Relaxed structures from a DFT study of In2O3 (Ia-3) with Re on 3.12% of the In sites (9.5×10²⁰ cm⁻³); periodic array of neutral dopants, site beside 6 O, at the undoped r2SCAN lattice

They can include metastable forms, forms that only their symmetry keeps from distorting, and reference structures, such as a clean host or a free molecule. Many lattices were held, and may come from another functional.

A doped cell (31 In, 48 O and 1 Re atoms, net moment 3 μB), relaxed in r2SCAN on the undoped crystal's lattice:
80
Lattice="10.1568 0 0 0 10.1568 0 0 0 10.1568" pbc="T T T"
In 0 0.006 0.006
In 7.586 2.185 0.004
In 2.542 2.87 0.005
In 0.002 5.058 0.015
In 7.618 7.276 0.009
In 5.066 10.144 0.002
O 3.65 1.334 0.973
O 6.499 3.731 0.989
O 1.423 6.411 0.959
O 8.733 8.814 0.961
O 9.173 1.434 1.336
O 0.96 3.645 1.339
O 6.049 6.497 1.316
O 4.101 8.725 1.336
O 6.406 0.961 1.426
O 3.735 4.104 1.424
O 8.819 6.043 1.404
O 1.338 9.184 1.421
In 5.071 2.537 2.21
In 0.003 7.625 2.193
In 2.874 0 2.539
In 7.951 0 2.539
In 2.202 5.078 2.539
In 7.276 5.078 2.539
In 0.003 2.532 2.885
In 5.071 7.62 2.869
O 1.338 0.972 3.657
O 4.101 1.432 3.743
O 8.819 4.114 3.674
O 3.735 6.053 3.655
O 0.96 6.512 3.739
O 9.173 8.722 3.742
O 6.406 9.196 3.652
O 6.049 3.66 3.763
O 8.733 1.343 4.117
O 1.423 3.746 4.12
O 6.499 6.425 4.089
O 3.65 8.822 4.106
In 5.066 0.013 5.076
In 2.543 2.207 5.082
In 7.618 2.881 5.069
In 0.002 5.099 5.064
In 5.09 5.096 5.08
In 2.542 7.286 5.074
In 7.586 7.972 5.074
In 0 10.151 5.072
O 6.498 1.366 6.058
O 3.7 3.744 6.054
O 8.587 6.359 6.111
O 1.42 8.821 6.052
O 0.945 1.446 6.409
O 4.107 6.5 6.42
O 6.037 8.753 6.416
O 3.725 0.98 6.507
O 9.165 3.768 6.497
O 1.318 6.058 6.499
O 8.812 9.16 6.505
O 6.522 4.15 6.556
In 5.082 2.535 7.288
In 0 7.624 7.273
In 2.191 0 7.618
In 7.275 0 7.618
In 2.876 5.078 7.618
Re 7.994 5.078 7.618
In 5.082 7.622 7.947
In 0 2.533 7.962
O 8.812 0.997 8.731
O 1.318 4.098 8.736
O 6.522 6.007 8.679
O 9.165 6.388 8.738
O 3.725 9.177 8.728
O 6.037 1.404 8.819
O 4.107 3.657 8.815
O 0.945 8.711 8.827
O 8.587 3.798 9.124
O 1.42 1.335 9.183
O 3.7 6.412 9.181
O 6.498 8.791 9.177
In 5.09 5.06 10.155
In 2.543 7.949 10.153

A doped cell (31 In, 48 O and 1 Re atoms), relaxed in r2SCAN on the undoped crystal's lattice:
80
Lattice="10.1568 0 0 0 10.1568 0 0 0 10.1568" pbc="T T T"
In 10.155 0.017 0.006
In 2.536 2.872 0.003
In 0.013 5.093 0.003
In 5.079 5.065 0.01
In 7.623 7.281 0.011
In 2.545 7.96 0.004
In 5.069 10.15 0.004
O 3.649 1.337 0.97
O 6.521 3.737 0.969
O 1.436 6.421 0.968
O 8.733 8.83 0.97
O 9.169 1.454 1.32
O 0.961 3.656 1.331
O 6.052 6.493 1.324
O 4.108 8.729 1.339
O 6.412 0.968 1.421
O 3.74 4.1 1.428
O 8.827 6.058 1.421
O 1.335 9.192 1.427
In 5.079 2.536 2.205
In 0.005 7.626 2.203
In 2.877 0 2.539
In 7.947 0 2.539
In 2.203 5.078 2.539
In 7.293 5.078 2.539
In 0.005 2.531 2.875
In 5.079 7.621 2.873
O 1.335 0.965 3.652
O 4.108 1.428 3.739
O 8.827 4.099 3.657
O 3.74 6.056 3.651
O 0.961 6.501 3.747
O 6.412 9.188 3.658
O 6.052 3.664 3.754
O 9.169 8.703 3.759
O 8.733 1.327 4.109
O 1.436 3.735 4.111
O 6.521 6.42 4.109
O 3.649 8.819 4.108
In 5.069 0.006 5.075
In 2.545 2.197 5.074
In 7.623 2.876 5.068
In 0.013 5.064 5.076
In 5.079 5.092 5.069
In 2.536 7.285 5.076
In 7.594 7.955 5.093
In 10.155 10.14 5.072
O 6.492 1.364 6.06
O 3.696 3.738 6.05
O 1.414 8.815 6.062
O 8.623 6.285 6.185
O 0.947 1.436 6.398
O 4.106 6.501 6.418
O 6.039 8.744 6.418
O 3.723 0.971 6.504
O 9.13 3.738 6.474
O 1.324 6.055 6.505
O 8.808 9.133 6.512
O 6.495 4.166 6.557
In 5.067 2.527 7.286
In 0.006 7.607 7.305
In 2.186 0 7.618
In 7.275 0 7.618
In 2.881 5.078 7.618
Re 7.93 5.078 7.618
In 0.006 2.55 7.93
In 5.067 7.63 7.949
O 8.808 1.024 8.723
O 1.324 4.102 8.73
O 6.495 5.99 8.678
O 3.723 9.186 8.732
O 6.039 1.413 8.817
O 4.106 3.656 8.817
O 9.13 6.419 8.761
O 0.947 8.721 8.838
O 8.623 3.872 9.05
O 1.414 1.342 9.173
O 3.696 6.419 9.185
O 6.492 8.792 9.175
In 7.594 2.202 10.142

A doped cell (31 In, 48 O and 1 Re atoms, net moment 3 μB), relaxed in r2SCAN on the undoped crystal's lattice:
80
Lattice="10.1568 0 0 0 10.1568 0 0 0 10.1568" pbc="T T T"
Re 0 -0.001 0
In 7.61 2.2 0.008
In 2.535 2.877 0.015
In 0 5.078 0
In 5.078 5.077 0
In 5.078 10.155 0
O 8.816 8.874 0.888
O 3.663 1.342 0.959
O 6.509 3.744 0.974
O 1.422 6.443 0.975
O 9.269 1.339 1.281
O 0.959 3.663 1.344
O 6.048 6.521 1.332
O 4.07 8.74 1.346
O 1.28 9.27 1.339
O 6.443 0.973 1.422
O 3.733 4.109 1.426
O 8.81 6.085 1.416
In 5.081 2.548 2.202
In 0.008 7.61 2.201
In 2.878 0.014 2.535
In 2.202 5.08 2.549
In 7.276 5.091 2.54
In 7.956 10.147 2.546
In 0.015 2.534 2.878
In 5.063 7.615 2.881
O 8.824 4.107 3.635
O 6.411 9.181 3.647
O 1.343 0.958 3.664
O 4.111 1.425 3.734
O 6.052 3.658 3.736
O 3.736 6.051 3.659
O 0.974 6.508 3.745
O 9.182 8.733 3.714
O 8.741 1.345 4.071
O 1.426 3.733 4.111
O 6.498 6.419 4.105
O 3.634 8.824 4.108
In 2.549 2.201 5.081
In 7.616 2.879 5.064
In 0 5.077 5.078
In 5.078 5.077 5.078
In 2.541 7.274 5.093
In 7.607 7.953 5.076
In 0 10.155 5.078
In 5.078 10.156 5.078
O 6.522 1.33 6.049
O 8.73 6.421 6.046
O 3.658 3.735 6.052
O 1.415 8.809 6.086
O 0.975 1.421 6.443
O 9.182 3.646 6.412
O 4.104 6.496 6.421
O 6.046 8.729 6.423
O 3.745 0.973 6.51
O 6.42 4.103 6.498
O 1.332 6.047 6.522
O 8.814 9.197 6.493
In 5.093 2.539 7.276
In 10.141 7.621 7.278
In 2.201 0.007 7.61
In 2.881 5.063 7.617
In 7.954 5.074 7.607
In 7.278 10.14 7.622
In 10.149 2.545 7.955
In 5.076 7.606 7.954
O 1.346 4.07 8.741
O 6.423 6.045 8.73
O 3.714 9.18 8.734
O 8.875 0.887 8.816
O 6.086 1.414 8.811
O 4.108 3.633 8.825
O 9.198 6.493 8.813
O 0.887 8.816 8.875
O 8.735 3.713 9.182
O 3.647 6.41 9.183
O 6.493 8.812 9.198
O 1.34 1.28 9.269
In 7.622 7.277 10.141
In 2.545 7.955 10.148

A doped cell at another concentration (In15ReO24, net moment 3 μB), relaxed in r2SCAN on the undoped crystal's lattice:
{"group": "C2", "cell": {"a": 14.364, "b": 10.157, "c": 10.157, "beta": 135.0}, "sites": [["In", "2a", 0, 0.468, 0], ["In", "2b", 0, 0.0327, 0.5], ["In", "2b", 0, 0.5334, 0.5], ["In", "4c", 0.0321, 0.7505, 0.2827], ["In", "4c", 0.0326, 0.2489, 0.7831], ["In", "4c", 0.2487, 0.251, 0.7476], ["In", "4c", 0.2489, 0.4991, 0.9666], ["In", "4c", 0.249, 0.2484, 0.2516], ["In", "4c", 0.25, 0.0026, 0.5334], ["O", "4c", 0.1044, 0.1082, 0.0126], ["O", "4c", 0.1096, 0.8822, 0.5109], ["O", "4c", 0.1098, 0.6217, 0.2057], ["O", "4c", 0.1105, 0.8487, 0.9812], ["O", "4c", 0.1113, 0.3825, 0.7074], ["O", "4c", 0.1184, 0.347, 0.2594], ["O", "4c", 0.1184, 0.1561, 0.4789], ["O", "4c", 0.122, 0.6565, 0.7641], ["O", "4c", 0.1483, 0.9053, 0.2736], ["O", "4c", 0.1519, 0.6101, 0.5201], ["O", "4c", 0.1547, 0.1102, 0.7881], ["O", "4c", 0.1549, 0.3854, 0.0235], ["Re", "2a", 0, 0.9637, 0]]}

A doped cell at another concentration (In15ReO24), relaxed in r2SCAN on the undoped crystal's lattice:
{"group": "R-3", "cell": {"a": 14.364, "c": 8.796}, "sites": [["In", "9e", 0, 0.5, 0], ["In", "18f", 0.0131, 0.7727, 0.0203], ["In", "18f", 0.0707, 0.1755, 0.6462], ["O", "18f", 0.0009, 0.2703, 0.7389], ["O", "18f", 0.0083, 0.481, 0.7525], ["O", "18f", 0.0631, 0.1644, 0.3914], ["O", "18f", 0.0693, 0.9248, 0.888], ["Re", "3a", 0, 0, 0]]}

A doped cell at another concentration (15 In, 24 O and 1 Re atoms, net moment 3 μB), relaxed in r2SCAN on the undoped crystal's lattice:
40
Lattice="-5.0784 5.0784 5.0784 5.0784 -5.0784 5.0784 5.0784 5.0784 -5.0784" pbc="T T T"
In 2.879 5.054 -2.54
O 4.106 3.639 -1.361
O 6.099 1.428 -1.342
O 3.658 6.419 -1.021
O 1.34 1.284 -0.896
In 7.617 2.207 0.023
In 2.526 2.875 0.008
In 0.004 5.083 -0.005
O 3.665 1.35 0.952
O 1.448 6.438 0.971
O 1.285 -0.887 1.331
O -0.887 1.339 1.275
O 0.961 3.665 1.342
O 6.438 0.98 1.438
O 3.736 4.125 1.413
O -1.333 6.099 1.419
In 5.07 2.559 2.203
In 0.032 7.617 2.199
In 2.875 0.017 2.518
In 2.212 5.069 2.551
In 5.055 -2.53 2.87
In 0.016 2.527 2.865
O 6.419 -1.011 3.649
O -1.351 4.106 3.629
O 1.35 0.961 3.656
O 4.126 1.422 3.727
O 3.802 5.973 3.738
O 5.974 3.747 3.793
O 3.639 -1.351 4.097
O 1.422 3.736 4.116
In -2.531 2.879 5.045
In 0.004 0.004 5.073
In 2.559 2.213 5.061
Re -5.074 5.082 5.073
In 0.004 5.082 5.073
O 3.747 3.802 5.964
O 1.428 -1.333 6.089
O 0.98 1.447 6.428
O -1.012 3.659 6.41
In 2.208 0.031 7.607
